DFT results

crystal; space group; case; functional; remark; result; observed
Ba2NiOsO6; P-3m1; -; r2SCAN meta-GGA; -; ΔE_f -2.07 eV/atom; -
ordered Sn₀.₅Si₀.₅Te; #6; -; r²SCAN+rVV10; -; "r2SCAN phonon thermal conductivity in the a direction at 300 K from Boltzmann transport theory 2.12 W m-1 K-1; b-axis κ_l at T = 300 K obtained by solving the BTE with the r²SCAN functional 2.99 W m-1 K-1; κ_ph ∥ c (300 K, BTE, r2SCAN) 1.93 W m-1 K-1; Λ at κ_cum/κ_L = 0.5 (r2SCAN phonon BTE, 300 K) 10.0 nm; direction-averaged phonon thermal conductivity of the isotopically pure crystal at 300 K from the Boltzmann transport equation with r2SCAN 2.38 W m-1 K-1; four-phonon contribution to the total scattering rate of heat-carrying phonons at 300 K (BTE, r2SCAN) 11.2 %"; -
K₂PdAs₂; #63; -; HSE06 hybrid DFT; -; calculated band-gap energy 1.55 eV; -
ordered ZnSe₀.₈S₀.₂; #82; -; r²SCAN+rVV10; -; bulk modulus K 70 GPa; -
olivine Mg₂SiO₄; -; -; r²SCAN+U, of the electrons alone, at long wavelengths; -; "birefringence magnitude 0.032; refractive index n 1.651"; size of the birefringence = 0.035 (forsterite, at 589 nm), refractive index = 1.63 (forsterite, at 589 nm, single value)
Ag₂ZnSnTe₄ (213) surface; #82; -; r²SCAN+rVV10; may be polar; surface energy γ 0.48 J m⁻²; -
Bi₂₄Ta₂O₄₁; #16; -; r2SCAN meta-GGA; -; volume per atom 16.5 Å^3/atom; -
Mg6Cu16Si7; Fm-3m; -; r²SCAN, Reuss's bound at 300 K; -; bulk modulus in the Reuss approximation at T = 300 K from the r2SCAN meta-GGA 114.1 GPa; -
ScTiN2; R-3m; (10-14) surface; DFT (PBEsol); -; surface energy γ 1.41 J m⁻²; -
Li₂HgSiTe₄; #121; -; HSE06 hybrid DFT; -; magnetization M 0.00 Bohr magnetons per atom; -
Zn₂SiSe₄; #121; -; Boltzmann equation in r²SCAN; -; "r2SCAN BTE coherent share of κ_lat at 300 K 1.00 %; max/min LTC anisotropy at 300 K (DFT-r2SCAN + BTE) 1.53; worst-direction phonon thermal conductivity k_ph at 300 K (Boltzmann transport, r2SCAN) 6.40 W m-1 K-1; mean phonon Γ/ω at 300 K (r2SCAN BTE) 1.04 %; orientationally averaged κ_lat at 300 K from r2SCAN 7.54 W m-1 K-1"; -
orthorhombic Ca₃AsN; -; -; r²SCAN+rVV10; -; volume per atom 21.1 Å^3/atom; volume = 21.54 Å³/atom (diffraction)
La₄Ga₆O₁₅; #46; -; DFT (PBEsol); -; "e_33,max 0.84 C/m2; hydrostatic charge constant (d_h) 1.4 pC/N; lowest principal piezoelectric d coefficient (E ∥ polar axis) -0.7 pC/N"; -
LaY₅Cu₄ (001) surface; #83; -; r2SCAN meta-GGA; -; surface energy γ 1.05 J m⁻²; -
TiVO3; R-3; -; Meep, on r²SCAN with the gap of HSE06; -; "polarization extinction ratio (PER) of the wire grid at 365 nm 0.7 dB; wire-grid transmittance T at λ = 365 nm 85 %"; -
Sr₂Ag; #12; -; r2SCAN meta-GGA; -; bulk modulus K 19 GPa; -